First-principles data

tetragonal EuIn2O4I (P4/mmm) was studied in DFT (r2SCAN), where its largest local magnetic moment (spin contribution) equals 6.082 μ_B. monoclinic NiP2O6 (C2/m) was studied in PBEsol+U, where its largest local magnetic moment (spin contribution) equals 1.823 μ_B. orthorhombic SmYO2Br2 (Imma) was studied in rVV10, where its largest local magnetic moment (spin contribution) equals 4.948 μ_B. cubic intermetallic CoPt3 (Pm-3m) (under +3.6% shear between [110] and [001]) was studied in DFT (r2SCAN), where its largest local magnetic moment (spin contribution) equals 2.282 μ_B, its ΔE vs. the undeformed cell equals 7.238 meV per atom and its shear stress τ equals 4.457 GPa. As measured, unstrained CoPt3 (L1_2 ordered, Pm-3m) has an ordered moment of 1.64 μB (for Co, bulk, chemically ordered, polarized neutron scattering). Within mBEEF, Cu2CrGaO4 (C2/m) is found to have a largest local magnetic moment (spin contribution) of 2.888 μ_B. Within HISS, rhombohedral CaNi4O8 (calcium nickel oxide) (R-3m) is found to have a largest local magnetic moment (spin contribution) of 1.749 μ_B. pyrochlore Lu2V2O7 was studied in LDA+U, where its largest local magnetic moment (spin contribution) equals 1.009 μ_B. In the lab, it shows an ordered moment of 0.95 μB (powder, for V, 5 K, SQUID saturation moment per V). tetragonal CuFeI4 (copper iron iodide) (I-4) was studied in DFT (r2SCAN) (remark: not the ground state), where its largest local magnetic moment (spin contribution) equals 3.731 μ_B. rhombohedral PtNi3O6 (platinum nickel oxide) (R3) ((0001) in-plane biaxial strain of +3%, no out-of-plane cell relaxation) was studied in DFT (r2SCAN), where its largest local magnetic moment (spin contribution) equals 1.626 μ_B, its ΔE vs. the undeformed cell equals 26.65 meV per atom and its mean in-plane stress (negative in compression) equals 13.76 GPa. Within DFT (LDA), cubic FeVF6 (iron vanadium fluoride) (Fm-3m) (remark: not the ground state) is found to have a largest local magnetic moment (spin contribution) of 3.782 μ_B. Within LAK, trigonal PbRuTeO6 (P312) (P = 2.5 GPa) is found to have a largest local magnetic moment (spin contribution) of 1.546 μ_B. GeCu2O4 (C2/c) (+2.4% uniaxial strain along [100]) was studied in mBEEF, where its largest local magnetic moment (spin contribution) equals 0.688 μ_B. Experiment gives unstrained GeCu2O4 (I41/amd) an ordered moment of 0.89 μB (for Cu, 2 K, neutron powder diffraction). Within SCAN+rVV10, monoclinic CoC2N2S2 (C2/m) (P = 2 GPa) is found to have a largest local magnetic moment (spin contribution) of 2.526 μ_B. Experiment gives CoC2N2S2 (C2/m) at ambient pressure an ordered moment of 3.018 μB (for Co, 1.5 K, powder neutron diffraction). Within PBEsol+U+SOC, thortveitite-type Co2As2O7 (P = 15 GPa) is found to have a largest local magnetic moment (spin contribution) of 2.725 μ_B and a largest single-atom μ_orb (magnitude) of 0.153 μ_B. rhombohedral MnPtF6 (manganese platinum fluoride) (R-3) was studied in AM05, where its largest local magnetic moment (spin contribution) equals 4.454 μ_B. Within PBEsol+SOC, trigonal LaMnBiO6 (lanthanum manganese bismuth oxide) (P312) (remark: not the ground state) is found to have a largest local magnetic moment (spin contribution) of 2.647 μ_B and a largest single-atom μ_orb (magnitude) of 0.025 μ_B.